Computed values

Within r2SCAN, cubic Sc2OsZn intermetallic in Fm-3m is found to have a volume of 17.2 Å³/atom.

monoclinic sodium yttrium indium oxide (Na3YIn2O6) in C2/m was studied in HSE06, where its volume equals 12.9 Å³/atom.

Within r2SCAN+rVV10, orthorhombic rubidium copper antimonide (Rb2CuSb) in Cmcm is found to have a volume of 35.2 Å³/atom.

rhombohedral rhodium telluride (Rh2Te3) in R-3c was studied in r2SCAN, where its volume equals 23.2 Å³/atom.

orthorhombic SbSeBr in Pnma was studied in rev-vdW-DF2, where its volume equals 28.9 Å³/atom.

Within r2SCAN, monoclinic KNaMgGeO4 in Pc is found to have a volume of 14.4 Å³/atom.

orthorhombic scandium ruthenium carbide (Sc3RuC4) in Immm was studied in r2SCANh, where its volume equals 11.4 Å³/atom. Measurements on Sc3RuC4 (Immm) find a volume of 11.51 Å³/atom (293 K, diffraction).

tetragonal Pd4SiTe in P4/mmm was studied in r2SCAN, where its volume equals 17.7 Å³/atom.

orthorhombic AgPO3 in C2221 (spin polarisation off) was studied in r2SCAN+rVV10, where its volume equals 14.9 Å³/atom. As measured, AgPO3 (P21/c) has a volume of 13.11 Å³/atom (diffraction).

Within r2SCAN+rVV10, monoclinic thallium lanthanum selenide (TlLaSe3) in P21/m is found to have a volume of 29.2 Å³/atom.

Within PBEsol, trigonal scandium mercury hydride (ScHg4H3) in P3m1 is found to have a volume of 16.5 Å³/atom.

Within r2SCAN, LiPd5P in P4/mmm is found to have a volume of 14.7 Å³/atom.